formula, space group, case, method, remark, result, experimental value
H loss from adsorbed AlH(CH3)2 to give Al(CH3)2* and H* on the Al/Co termination of CoAl(110) after preadsorption of 6.6 CO/nm², -, 0.91 nm² surface supercell, r²SCAN+rVV10//rev-vdW-DF2, "the same calculation in rev-vdW-DF2 missed its lab check on clean surfaces' barriers; only an estimate, as no saddle converged; the slab's lower magnetic state isn't used", Ea from the adsorbed reactant 0.21 eV; reverse reaction barrier with respect to separately adsorbed products 0.50 eV; transition-state energy relative to the gas-phase reactant -2.18 eV; difference in gas-referenced transition-state energy between the covered and clean surfaces (covered − clean) 0.64 eV, -
amorphous indium gallium zinc oxide with an atomic ratio of In:Ga:Zn = 1:2:1, -, "Zn atom (bonded to 5 O; 3.99 Å from the defect) at interstitial H (charge +1; as a hydroxyl; nearest metals Ga at 2.5 Å, Ga at 2.5 Å, Zn at 2.9 Å, In at 3.0 Å and In at 4.0 Å)", r2SCAN meta-GGA, "not checked against measurements; a learned potential made the glass; includes a lasting rearrangement of the glass; without the cell's charged background, about 0.2 eV higher per unit of positive charge; with the core hole its sign may differ", initial-state Zn 1s core-level binding energy shift relative to the Zn average in the defect-free film -0.33 eV; initial-state Zn 1s core-level shift (CLS) from the same atom's binding energy in the pristine structure 0.14 eV, -
α-cristobalite SiO2(101) with 4.9 single silanols per nm², -, "reaction O-ZnMe* + O3 → O-Zn(OOOMe)* (oxidant's insertion; following O-H* + ZnMe2 → O-ZnMe* + CH4; the grafted Zn is bonded to one O of the surface), 1.63 nm² cell", rev-vdW-DF2//r²SCAN+rVV10, not checked against measurements; a spin crossing wasn't calculated; one determinant describes ozone poorly, relative energy of the transition state (zero = separated reactants) -0.38 eV; activation energy of the reverse reaction 1.96 eV, -
vapor-phase conversion of IrCl(CO)3 and SiH(CH3)3 into IrH(CO)3 and SiCl(CH3)3 by exchange of ligands, -, -, r²SCAN-D4//ωB97X-D3(BJ), not checked against measurements, 298 K reaction enthalpy -47.4 kJ/mol, -
Ta5N6, "P6_3/mcm, no. 193", Na interstitial (Na(i)), optB86b-vdW on r²SCAN geometries, not checked against measurements, solution energy of Na relative to bulk Na 0.37 eV, -
amorphous oxide of Ga and Zn in the atomic ratio 2:1, -, "Ga atom (bonded to 4 O at 1.85 to 1.91 Å), defect-free quenched configuration #7", r2SCAN meta-GGA, such values missed their lab check; a learned potential made the glass, C_Q (e²qQ/h) of ⁷¹Ga -13.2 MHz; EFG tensor asymmetry 0.81, -
BN, "P6_3/mmc, no. 194", "layered hexagonal polymorph under tensile loading along [2-1-10], other stresses relaxed", r²SCAN+rVV10, past the first instability in r2SCAN+rVV10, "min. phonon freq. (25% tensile strain, small-supercell q-points, excl. Γ acoustic modes, imaginary if < 0) 2.22 THz; min. phonon freq. (27.5% tensile strain, small-supercell q-points, excl. Γ acoustic modes, imaginary if < 0) -5.46 THz", -
gaseous c-C4H2F4, -, "name: 3,3,4,4-tetrafluorocyclobutene", binary-encounter-Bethe (BEB) theory on G0W0 levels//ωB97X-D3(BJ), this method missed its lab check, peak value of the total electron ionisation cross-section Q_ion 11.8 Å², -
ZrSiO4, "I4_1/amd, no. 141", "Y incorporated on the Zr sublattice (Y(Zr)), spin-polarized, total moment 1 μB at charge state 0 and 0 μB at charge state -1", HSE06 hybrid DFT, depends on the cell's size; such values missed their lab check, emission FWHM at 0 K for electron capture in charge state 0 0.69 eV, -
a single Sb adatom at an A step (with a square microfacet) of Co(0001), -, -, transition-state theory on RPBE, the same calculation in r2SCAN+rVV10 missed its lab check on barriers, "interlayer mass-transport rate per path, hopping mechanism, downward, at 25 °C 480 s⁻¹; interlayer mass-transport rate per path, hopping mechanism, downward, at 100 °C 38000 s⁻¹; interlayer mass-transport rate per path, hopping mechanism, downward, at 250 °C 5.4e+06 s⁻¹; interlayer mass-transport rate per path, hopping mechanism, downward, at 400 °C 8.5e+07 s⁻¹", -
Ta(NtBu)(NEt2)3 adsorbed on bare β-Si3N4(0001), -, "not dissociated, surface concentration 0.67E14 cm-2", r²SCAN+rVV10, "the surface is metastable, as it has a lower form", "energy cost of deforming the surface to its adsorbed geometry 1.18 eV; distortion energy of the adsorbate, E_dist,ads 2.39 eV; interaction energy between the deformed adsorbate and the deformed surface -7.83 eV; nonlocal vdW term of the adsorption energy -1.35 eV", -
Ge at the Σ7 (0001) twist grain boundary in hcp Ru, -, "most stable site, solute coverage of 1 atom per 1.33 nm²", r2SCAN meta-GGA, -, shortest Ge–Ru interatomic distance involving the solute 2.46 Å; Bader partial charge of the Ge impurity atom 0.17 e; volume of the Voronoi polyhedron around the Ge solute 14.4 Å³, -
Mo3Al, Pm-3n, "free-standing 0.42 nm diameter [111] nanowire, 8 atoms per repeat, as Al2Mo6", RPBE on rescaled r²SCAN geometries, partly reconstructed from the ideal cut, theoretical bandgap 0.08 eV, "undoped Mo3Al (Pm-3n): band gap 0 eV (a metal, no gap)"
reaction HI* → H* + I* on Ir(111) precovered with 3.1 acac per nm², -, "1.61 nm² cell, acac: acetylacetonate", r²SCAN+rVV10//rev-vdW-DF2, "the same calculation in rev-vdW-DF2 missed its lab check on clean surfaces' barriers; the layer has a lower arrangement that the search missed; the barrier may be far too high, as the path may not begin at the reactant's lowest pose; the layer rearranges into a higher form than its reference, and a lower one may exist; the search may have missed a lower arrangement of the layer; the saddle is mainly another motion than the bond's breaking", Ea from the adsorbed reactant 0.47 eV; transition-state energy relative to the gas-phase reactant 0.18 eV, -
"shorted Hf0.5Zr0.5O2-based FeCAP (Pca21 phase, (111) orientation) with Pt(111) electrodes", -, "8 cation monolayers, chemically ordered, fcc Pt epitaxially strained to the ferroelectric, atomically sharp interfaces, monodomain, P referenced to the Fm-3m fluorite phase, layers counted along P", r²SCAN+rVV10, not checked against measurements; an electrode reconstructed, average Bader charge of the cations in cation plane 1 2.62 e; average Bader charge of the cations in cation plane 2 2.67 e; average Bader charge of the cations in cation plane 3 2.67 e; average Bader charge of the cations in cation plane 4 2.67 e; average Bader charge of the cations in cation plane 5 2.67 e; average Bader charge of the cations in cation plane 6 2.67 e, -
Si(100)-(2×1) with Cl-saturated dimers (1 Cl on each dimer Si), -, "one impact of a neutral 50 eV Kr atom, incident along the surface normal, on a trajectory passing 1.91 Å from the Si atom 1.2 Å below the top and 0.14 Å from the Si atom 2.5 Å below the top, substrate at 0 K", r²SCAN molecular dynamics, "not checked against measurements; the slab is thin for this impact; one trajectory, not a mean", reflected Kr kinetic energy 2.04 eV; final-to-initial energy ratio of scattered Kr 4.1 %; kinetic energy of the Si ejected from the back 15.13 eV; exit angle of the Si ejected from the back (from the normal) 2 degrees; angle of reflection θr of Kr relative to the normal 2 degrees; angle between the incident and final velocities of the scattered Kr 178 degrees, -
aqueous [Sc(C2HO4)(H2O)5]²⁺ ion, -, "distorted pentagonal bipyramidal, singlet, ligand bound by 2 carboxyl O, protonated at carboxyl O; ligand, in any protonation state: oxalate", ωB97M-V/SMD//B3LYP-D4 with no outer waters, -, smallest Wiberg index between scandium and a coordinated carboxyl oxygen 0.30; WBI_max for Sc–O(carboxyl) 0.43; lowest Sc–H2O bond order (Wiberg) 0.33; highest WBI among the Sc–H2O bonds 0.38, -
gaseous As(NMe2), -, name: (dimethylamido)arsenic, G0W0@ωB97X-D3(BJ)//ωB97X-D3(BJ), not checked against measurements; a ground state's spin is unsure, "BE of occupied level 1 (levels counted from the highest, degeneracies grouped) 7.2 eV; BE of occupied level 2 (levels counted from the highest, degeneracies grouped) 8.6 eV; BE of occupied level 3 (levels counted from the highest, degeneracies grouped) 9.0 eV; BE of occupied level 4 (levels counted from the highest, degeneracies grouped) 10.2 eV; BE of occupied level 5 (levels counted from the highest, degeneracies grouped) 11.4 eV; BE of occupied level 6 (levels counted from the highest, degeneracies grouped) 12.1 eV", -
gaseous GaMeCl, -, name: chloro(methyl)gallium, binary-encounter-Bethe (BEB) theory on G0W0 levels//ωB97X-D3(BJ), not checked against measurements, electron collisional ionisation rate coefficient in a Maxwellian plasma with kT_e = 2 eV 3.8e-16 m³/s; electron collisional ionisation rate coefficient in a Maxwellian plasma with kT_e = 3 eV 2.7e-15 m³/s; electron collisional ionisation rate coefficient in a Maxwellian plasma with kT_e = 5 eV 1.6e-14 m³/s; electron collisional ionisation rate coefficient in a Maxwellian plasma with kT_e = 10 eV 7.7e-14 m³/s, -
wurtzite GaN, "P6_3mc, no. 186", "Zn-Li pair (Zn(Ga)–Li(Ga)), spin-polarized, total moment 2 μB at charge state +1 and 1 μB at charge state 0", DD-r²SCAN, "the carrier changes its orbital on the way; from an extrapolated curve; such barriers missed their lab check, and real ones can be far lower", classical hole capture barrier at charge 0 from the configuration coordinate diagram 0.00 eV, -
Pca2₁ ZrO2 with 6.25% Ta on cation sites and 3.12% N on anion sites, -, "stress-free, one Zr30Ta2O62N2 SQS, homogeneous ferroelectric reversal along the tetragonal-mediated path", r²SCAN+rVV10, this method missed its lab check; real films switch at far lower fields, "intrinsic coercive field from the maximum slope of the switching path, forward 9.3 MV/cm; intrinsic coercive field from max. dE/dP along the path, backward switching 11.4 MV/cm", -
zinc-blende GaP, F-43m, Se on P's site, r2SCAN meta-GGA, -, QTAIM charge of the Se atom with the defect in the +1 charge state -0.81 e, -
amorphous indium gallium zinc oxide with an atomic ratio of In:Ga:Zn = 1:3:6, -, "O atom (bonded to 1 Ga and 2 Zn; 3.29 Å from the defect) at an O vacancy holding two H (charge +2; as one H on metal and a hydroxyl; the missing O was bonded to 1 Ga and 3 Zn; nearest metals Ga at 1.6 Å, Zn at 2.1 Å, Zn at 2.1 Å, Zn at 2.6 Å and In at 3.4 Å)", LAK on r²SCAN geometries, such values missed their lab check; a learned potential made the glass, nuclear quadrupole coupling constant C_Q of ¹⁷O 4.77 MHz, -
bare Rh(111) surface, -, "band of the Al-Cl stretch of Cl bonded to Al (one mode per cell) at the reacting site after the step AlCl3 → AlCl2* + Cl*, 1.0 nm² supercell", rev-vdW-DF2, the product may have lower forms, mean internuclear distance r of the bonds taking part in the stretch 2.110 Å, -
HCO adsorbed on Mo(321) with a precoverage of 9.0 CO nm⁻², -, 1.11 nm² surface supercell, RPBE//rev-vdW-DF2, "the same calculation in rev-vdW-DF2 missed its lab check on clean surfaces; the layer rearranges into a higher form than its reference, and a lower one may exist; the layer has a lower arrangement that the search missed; the search may have missed a lower arrangement of the layer", "reaction energy to form it from the gases CH4, H2O and H2 1.52 eV; shift in adsorption energy vs. the clean surface (positive if weaker) 0.63 eV", -
"4H polytype SiC(11-20), adsorbed Br coverage 1.9 nm⁻² on the initially clean surface", -, "reaction 1/2 Br2(g) → Br(surface), surface unit cell of 1.07 nm²", RPBE//r²SCAN+rVV10, r2SCAN+rVV10 missed its lab check on metals, average ΔE of reaction over the coverage range from zero to the present coverage -1.37 eV, -
outward diffusion of H at the Ti(0001) surface, -, "1.9 H atoms/nm², from its most stable site 2.15 to 4.3 Å deep to that up to 2.15 Å deep, no tunneling", r²SCAN+rVV10 + harmonic transition-state theory on rescaled rev-vdW-DF2 geometries and vibrations, "the same calculation in rev-vdW-DF2 missed its lab check; magnetic, but relaxed without spin", common logarithm of the first-order rate constant (s⁻¹) at 200 °C 7.2; common logarithm of the first-order rate constant (s⁻¹) at 300 °C 8.2; common logarithm of the first-order rate constant (s⁻¹) at 400 °C 8.9, -
amorphous indium gallium zinc oxide with an atomic ratio of In:Ga:Zn = 1:4:1, -, "O atom (neighbours Ga at 1.85 Å (which has 4 O), Zn at 2.01 Å (4 O), In at 2.13 Å (6 O), Zn at 2.28 Å (4 O)), non-defective cell, melt-quench realization 1, spectrum broadened by 1 eV, photon energies calibrated using the experimental ZnO peak", LAK with a full core hole on r²SCAN geometries, not checked against measurements; a learned potential made the glass, O K-edge absorption cross section at the 1st of 2 peaks 1.03 Mb; cross section at the 2nd of 2 maxima in the O K-edge NEXAFS 0.53 Mb, -
a free-standing (110) film of 8 cation layers cut from monoclinic (P21/c) Hf0.5Zr0.5O2, -, "Hf and Zr in alternate planes, with 1 NH3 taken up on each face per 38 Å² cell", r²SCAN+rVV10, not checked against measurements; sensitive to the arrangement of H, mean d(cation–NH3) for NH3 bonded to 1 cation on the face with higher E_vac 2.36 Å; ⟨q_Bader⟩ for NH3 coordinated by 1 cation on the higher-E_vac surface 0.05 e; average bond length of 2-fold coordinated O at the surface with the higher vacuum level 2.01 Å; mean Bader charge on O atoms coordinated to 2 cations on the higher-vacuum-level face -1.28 e; average bond length of 3-fold coordinated O at the surface with the higher vacuum level 2.11 Å; mean Bader charge on O atoms coordinated to 3 cations on the higher-vacuum-level face -1.32 e, -
amorphous HfO2/amorphous InGaZn4O7 heterostructure, -, "O vacancy (charge +2; 3.7 Å into the amorphous HfO2 from the interface; nearest its centre are O at 0.6 Å, Hf at 1.9 Å and Hf at 2.1 Å) in a stack", PBEsol on HSE06 geometries, atoms' shifts narrowly missed their lab check; one small model of the interface; includes a wider rearrangement of the stack; atoms move off their sites; the defect has rebonded away from its first site, "initial-state O 1s core-level shift (CLS) in binding energy due to the defect for a single atom at 3.5 Å from its centre (lower in value of 2 inequivalent sites there) 0.35 eV; initial-state ΔBE(O 1s) due to the defect (single atom, higher ΔBE of 2 site types 3.5 Å from defect center) 0.59 eV; initial-state Hf 4f binding energy shift due to the defect, for a single atom 3.6 Å from the defect centre 0.36 eV; defect-induced O 1s XPS binding energy shift in the initial-state approximation, averaged over 2 atoms located 3.6 Å from the center of the defect 0.40 eV", -
reaction MoCp2* → Mo(Cp)* + (Cp)* on Si-terminated hexagonal MoSi2(10-11), -, -, optB88-vdW//rev-vdW-DF2, the same calculation in rev-vdW-DF2 missed its lab check; the surface itself rearranges, Ea from the adsorbed reactant 1.07 eV, -
Si2CN4, "Aea2, no. 41", "Sc incorporated on the Si sublattice (Sc(Si)), for atomic reservoirs at Δμ(Sc) = -4.75 eV and Δμ(Si) = -2.98 eV, zero being the pure element", r²SCAN with HSE06 band edges, the host itself is unstable; the chemical potentials are unsure; not converged with the cell's size; the defect may not keep this charge in a larger cell; not checked against measurements, "E_f(q = -2, EF = E_VBM) 10.67 eV", -